Calculated properties

Sc3AlN4 in Pmmm was studied in DFT (PBE), where its heat of formation equals -1.65 eV atom⁻¹.
Ga4TeSeS2 in P3m1 was studied in GW (G0W0@PBE), where its computed E_g equals 1.08 eV.
Within DFT (PBE), wolframite-type scandium tantalate in P2/c is found to have an energy relative to the P-4m2 phase of -154.0 meV per atom.
Within DFT (PBE), LiCr2InF8 in I422 (biaxial ε_∥ = +2.4%, (001) plane) is found to have a net magnetic moment μ of 0.67 Bohr magnetons per atom.
Within r2SCAN meta-GGA, SnSiO4 in P2 is found to have an electron effective mass m* of 0.47 m₀.
L12 Pt3Zn was studied in r2SCAN meta-GGA, where its mean density of states in a window of roughly ±0.2 eV centred on E_F equals 0.829 states/eV per atom and its average v_F equals 4.658 10⁵ m/s.
SrPbTi2O6 in P4mm was studied in DFT (PBE), where its computed smallest direct gap equals 2.087 eV.
Within MS2, bcc antimony (remark: doubtful: it includes the strain energy of another functional's geometry) is found to have an energy relative to the R-3m phase of 150.3 meV per atom.
AlBN2 in P3m1 was studied in GW (G0W0@PBEsol), where its computed smallest direct gap equals 6.343 eV.
ZrSn2GeSi2N8 in Pm was studied in MACE-MPA-0 (machine-learned potential), where its mean atomic volume equals 14.2 Å³ per atom.
A two-dimensional (2D) nanosheet of WReSe4 was studied in r2SCAN meta-GGA, where its E_vac − E_F equals 4.28 eV.
LaPd2As2 in I4/mmm was studied in DFT (PBEsol), where its heat of formation equals -0.93 eV atom⁻¹.
LaBiFe2O6 in R3 was studied in MACE-MPA-0 (machine-learned potential), where its stiffness matrix element C44 equals 53.62 GPa.
Within PET-OMat-S (machine-learned potential), Sc5In2N7 in R-3m (+2.25% biaxial strain in the (0001) plane) is found to have an E(ε) − E(0) of 15.20 meV per atom and an average in-plane stress (σ_xx + σ_yy)/2 (tensile > 0) of 8.800 GPa.
Within SevenNet-l3i5 (machine-learned potential), Ni4GeSi3 in Pm is found to have a mean atomic volume of 12.5 Å³ per atom.
Within SevenNet-0+D3(BJ) (machine-learned potential), 1T-hafnium diselenide (biaxial ε_∥ = +1.5%, (0001) plane) is found to have an E(ε) − E(0) of 4.048 meV per atom and an average in-plane stress (σ_xx + σ_yy)/2 (tensile > 0) of 1.766 GPa.
Experiment gives unstrained NbSn2 (Fddd) a volume of 22.12 Å³/atom (diffraction). Within PET-MAD-S 1.6 (machine-learned potential), NbSn2 in Fddd (+0.5% uniaxial strain along [010]) is found to have a mean atomic volume of 22.5 Å³ per atom.
Within r2SCAN meta-GGA, In6PAs2Sb3 in Cm (biaxial ε_∥ = +1%, (100) plane) is found to have an a-axis length of 5.845 Å, a unit-cell edge length b of 5.919 Å, a cell parameter along the c axis of 18.47 Å, a mass density of 6.420 g/cm^3, a mean NN distance of 2.787 Å and a min. In–1NN distance of 2.650 Å.
Within DFT (PBE), LaZn2 in P6/mmm (under an applied pressure of 2 GPa) is found to have a mean density of states in a window of roughly ±0.2 eV centred on E_F of 0.756 states/eV per atom and an average v_F of 4.345 10⁵ m/s.
InBAsSb in Pmm2 (biaxial ε_∥ = -0.5%, (001) plane) was studied in PET-MAD-S 1.6 (machine-learned potential) (remark: doubtful: it relaxed to a cell whose proportions differ from the given one's by over 8%), where its E(ε) − E(0) equals 0.329 meV per atom and its average in-plane stress (σ_xx + σ_yy)/2 (tensile > 0) equals -0.470 GPa.
Within r2SCAN meta-GGA, Zn3InGaO6 in R3m is found to have a m_h* (harmonic average over directions) of 0.850 m₀.
Within HSE06@PBE, In6AlGaS8 in Amm2 (biaxial ε_∥ = +1.2%, (010) plane) is found to have a computed E_g of 1.30 eV.
Within r2SCAN meta-GGA, Pd4V2Si3 in Amm2 is found to have a heat of formation of -0.42 eV atom⁻¹.
Cu2CdSnO4 in P-3m1 (biaxial ε_∥ = -0.8%, (11-20) plane) was studied in DFT (PBE) (remark: doubtful: the average over energy may be far from the value at the Fermi level itself, and can even change the other way), where its mean density of states in a window of roughly ±0.2 eV centred on E_F equals 0.586 states/eV per atom.
Mg3ZnGe2O8 in R-3m was studied in MACE-MPA-0 (machine-learned potential), where its incompressibility equals 158 GPa.
NiCuAl in I4mm (biaxial ε_∥ = +2%, (100) plane) was studied in RPBE, where its mean density of states in a window of roughly ±0.2 eV centred on E_F equals 0.453 states/eV per atom and its average v_F equals 6.238 10⁵ m/s.
TiTaO4 in P-4m2 was studied in LAK, where its mean density of states in a window of roughly ±0.2 eV centred on E_F equals 0.303 states/eV per atom, its spin polarization around the Fermi energy equals 81.41 % and its largest on-site spin moment equals 0.809 μB.
cubic boron arsenide in F-43m (biaxial ε_∥ = -2.4%, (001) plane) was studied in LAK, where its lowest ω_opt(Γ) (< 0 if imaginary) equals 726.6 cm⁻¹.
Within DFT-LDA, PtSnSSe3 in P3m1 (remark: doubtful) is found to have a mean density of states in a window of roughly ±0.2 eV centred on E_F of 0.102 states/eV per atom.
Within HSE06 hybrid DFT, GeTi3O8 in P312 (-4.5% uniaxial strain along [0001]) is found to have a computed smallest direct gap of 5.262 eV.
TaVN2 in Amm2 (-0.8% biaxial strain in the (001) plane) was studied in PET-OMat-S (machine-learned potential), where its E(ε) − E(0) equals 3.201 meV per atom and its average in-plane stress (σ_xx + σ_yy)/2 (tensile > 0) equals -6.626 GPa.
A sheet of Ga6Te3SeS2 was studied in DFT (PBE) (remark: doubtful), where its conduction band minimum below the vacuum level equals 3.95 eV.